DFT results

DFT-HSE06 predicts that Na2Pb3HfS6 in C2/m has a theoretical minimum direct band gap of 2.15 eV, a theoretical energy gap including spin-orbit interaction of 1.78 eV and a theoretical direct gap E_g,dir with spin-orbit coupling included of 1.83 eV.

DFT-r2SCAN predicts that the Cr-Mn-Cu-Au compound CrMnCuAu in I-4m2 has a Fermi-level density of states g(E_F) in the presence of SOC of 0.42 per eV per atom.

DFT-r2SCAN gives the Ba-Sr-In-Sn compound BaSrIn2Sn2 in P6_3/mmc an imaginary part of the interband dielectric function at 3 eV of 15 and an imaginary part of the interband dielectric function at 5 eV of 5.8.

DFT-r2SCAN predicts that the Sr-Mg-Au compound SrMgAu2 in R-3m has a shear modulus of 23.4 GPa, an E-modulus of 61.0 GPa, a ν of 0.30, a D_calc of 8.47 g/cc, a modulus of hydrostatic compression of 49.1 GPa and an A_U of 0.28.

DFT-r2SCAN gives the Sr-Zn-Al compound SrZnAl in Cmce a resistivity × MFP, worst axis of 20.4 ×10⁻¹⁶ Ω m².

In experiments on CrI2 (Cmc21), the ordered moment is 2.95 μB (for Cr, 8 K, time-of-flight neutron powder diffraction). r2SCAN+U+rVV10 predicts that CrI2 in Cmc21 has a maximum sphere-projected spin moment of 3.73 Bohr magnetons and a total energy of the lowest non-AM ordering minus that of the lowest AM ordering of -7.9 meV per magnetic atom.

DFT-r2SCAN predicts that TiRuRhPt in Pmmm has a real part of the dielectric function at 633 nm of 9.6 and an imaginary part of the dielectric constant at a wavelength of 633 nm of 47.

DFT-r2SCAN gives LiCa3Sb2H in Pnma a number of electrons in occupied 5s states per Sb atom of 1.7, an occupied Sb 5s band center relative to the valence band maximum of -8.31 eV, a number of electrons in occupied 5p states per Sb atom of 5.0, an occupied Sb 5p band center relative to the valence band maximum of -1.35 eV, a number of electrons in occupied 1s states per H atom of 1.6 and an occupied H 1s band center relative to the valence band maximum of -3.63 eV.

DFT-r2SCAN gives the Sc-Hf-Co-Al compound ScHfCo2Al4 in Amm2 a resistivity × MFP, worst axis of 19.6 ×10⁻¹⁶ Ω m².

DFT-r2SCAN predicts that the Pd-Ga-Sn compound Pd8Ga2Sn in C2/m has a NN Pd–Ga separation of 2.48 Å and a NN Pd–Sn separation of 2.64 Å.

r2SCAN+rVV10 gives C23H14O in P-1 an electric field gradient V_zz at O of -17.9 ×10²¹ V/m², a η of the EFG at O of 0.24, a magnitude of the O quadrupole coupling constant of 11.1 MHz and a highest NQR transition frequency for O of 3.28 MHz.

r2SCAN+rVV10 predicts that K3WOS4H in Pmn2_1 has a bandgap pressure coefficient α_P of -55.8 meV/GPa, a theoretical derivative of the band gap with respect to ln V of 1.20 eV, a theoretical volume deformation potential of the minimum direct band gap of 1.20 eV and a modulus of hydrostatic compression of 21.6 GPa.